{"compound": "bismuth triiodide", "space_group": "P-31m, #162", "system": "Mg_Bi", "method": "r2SCAN+rVV10 with HSE06 band edges", "remark": "further charges may be stable", "transition level above valence band (0/-1) [eV]": 0.82, "transition level below conduction band (0/-1) [eV]": 2.06}
{"compound": "tin sesquioxide(10-1) surface", "space_group": "C2/m, #12", "system": "O-terminated, with SnO beneath, from the bulk band edges", "method": "HSE06", "electron affinity [eV]": 3.64}
{"compound": "strontium calcium tungsten oxide (Sr2CaWO6)", "space_group": "P21/c, #14", "method": "r2SCAN with HSE06 band edges", "remark": "only lower bounds", "p type limit above valence band [eV]": 1.59, "n type limit below conduction band [eV]": -0.04}
{"compound": "intermetallic HfTi6Sn4(01-12) surface", "space_group": "R-3m, #166", "system": "Sn-terminated, with 2 Ti beneath", "method": "r²SCAN", "tensile surface stress averaged over directions [N/m]": 2.3}
{"compound": "Ag3 B5 O9", "space_group": "P212121, #19", "method": "r²SCAN", "volume [Å³/atom]": 10.3, "expt.": "volume = 10.33 Å³/atom (293 K, diffraction)"}
{"compound": "barium strontium sulfide (Ba3SrS4)", "space_group": "P4/mmm, #123", "system": "(001) slab, SrS-terminated, with BaS beneath, from the bulk band edges", "method": "HSE06", "electron affinity [eV]": 2.33}
{"compound": "In3GaO6", "space_group": "R-3", "system": "Ce on In's site", "method": "r2SCAN with HSE06 band edges", "remark": "further charges may be stable", "emission width at 300 K (hole capture at charge 0) [eV]": 0.53}
{"compound": "Cu3 Ga3 Se2 Te4", "space_group": "C2, #5", "system": "V_Ga, site 4c at 0.21 0.99 0.47", "method": "r2SCAN+rVV10 with HSE06 band edges", "remark": "further charges may be stable", "unpaired electrons (charge -2)": 1, "unpaired electrons (charge -3)": 0.00}
{"compound": "Heusler Ni2ZrIn(110) surface", "system": "Ni2ZrIn-terminated, with Ni2ZrIn beneath", "method": "r²SCAN", "outer atoms move out from slab middle (Ni) [Å]": -0.18, "outer atoms move out from slab middle (In) [Å]": 0.11, "outer atoms move out from slab middle (Zr) [Å]": 0.02}
{"compound": "wurtzite zinc oxide", "space_group": "P63mc, #186", "system": "Al_Zn-Ag_Zn associate", "method": "PBE0", "transition level above valence band (+1/0) [eV]": 1.08}
{"compound": "B1 Ge1 Li1 O4", "space_group": "I-4, #82", "system": "V_Ge", "method": "HSE06", "transition level above valence band (+4/+3) [eV]": 0.06, "transition level below conduction band (+4/+3) [eV]": 6.73, "transition level above valence band (+3/+2) [eV]": 0.65, "transition level below conduction band (+3/+2) [eV]": 6.13, "transition level above valence band (+2/+1) [eV]": 2.05, "transition level below conduction band (+2/+1) [eV]": 4.73}
{"compound": "magnesium germanium nitride", "space_group": "I-42d, #122", "system": "self-localized hole", "method": "r²SCAN", "trapping energy [eV]": 0.01, "level above valence band [eV]": 0.46, "distortion energy [eV]": 0.45}
{"compound": "calcium bismuth hafnium oxide (CaBi2HfO6)", "space_group": "R3, #146", "system": "V_Bi, site 3a at 0 0 0.71, in the growth that favours it most", "method": "r2SCAN with HSE06 band edges", "formation energy with Fermi level at valence band top (charge +3) [eV]": 0.73, "formation energy with Fermi level at valence band top (charge -3) [eV]": 6.62}
{"compound": "SrGaSbO", "space_group": "P63mc", "system": "(11-20) surface, ending in SrGaSbO over SrGaSbO, from the bulk band edges", "method": "r²SCAN", "electron affinity [eV]": 2.49}
{"compound": "monoclinic wolframite scandium niobate", "method": "r²SCAN", "nearest neighbours (Nb–O) [Å]": 1.88, "nearest neighbours (Sc–O) [Å]": 2.06}
{"compound": "Ag1 Ba1 La1 S1 Te2(100) surface", "space_group": "Cmcm, #63", "system": "Ag1 Ba1 La1 S1 Te2-terminated, with Ag1 Ba1 La1 S1 Te2 beneath, from the bulk band edges", "method": "r2SCAN+rVV10", "ionization energy [eV]": 4.64}
{"compound": "Nb2NiP", "space_group": "P21/m", "system": "(100) surface, ending in NiP over 2 Nb", "method": "r²SCAN", "tensile surface stress averaged over directions [N/m]": 2.2}
{"compound": "C14H18Cu2N2O14(1-10) surface", "space_group": "P-1, #2", "system": "terminated by O (out of CO), with H (out of 3 H), a half layer of H, a half layer of O, a half layer of C, a half layer of O, a half layer of H, 2 H (out of 3 H), CO, C (out of CO) and C2H2 beneath", "method": "r2SCAN+rVV10", "outer atoms move out from slab middle (O) [Å]": 0.06}
{"compound": "C14 TiMn2(10-11) surface", "system": "terminated by a half layer of Mn, with TiMn beneath", "method": "r²SCAN", "outer atoms move out from slab middle (Mn) [Å]": 0.11}
{"compound": "gallium aluminum oxide (GaAl7O12)", "space_group": "R-3, #148", "system": "Ga_Al, site 18f at 0.0 0.5 0.15, in the growth that favours it most", "method": "r2SCAN with HSE06 band edges", "remark": "further charges may be stable", "formation energy with Fermi level at valence band top (charge 0) [eV]": 0.22}
{"compound": "Na2Cr2O7", "space_group": "P-1", "system": "(001) surface, ending in Na over NaO, from the bulk band edges", "method": "HSE06", "ionization energy [eV]": 7.40}
{"compound": "intermetallic NbBe12(101) surface", "space_group": "I4/mmm, #139", "system": "terminated by a half layer of Be, with Be and 4 Be beneath and, on the other side, terminated by a half layer of Be, with NbBe4 beneath", "method": "r²SCAN", "mean surface energy [J/m²]": 2.47, "mean tensile surface stress averaged over directions [N/m]": 1.5}
{"compound": "lutetium bromide", "space_group": "R-3, #148", "method": "r2SCAN+rVV10", "layer thickness between outermost nuclei [Å]": 3.15, "layer strain when freed [%]": 0.3, "layer spacing in the crystal [Å]": 6.31, "shortest contact between layers [Å]": 3.89}
{"compound": "F1 Fe1 O3 Te1(011) surface", "space_group": "P21/c, #14", "system": "F-terminated, with F and TeO beneath", "method": "r2SCAN+U", "outer atoms move out from slab middle (F) [Å]": 0.15}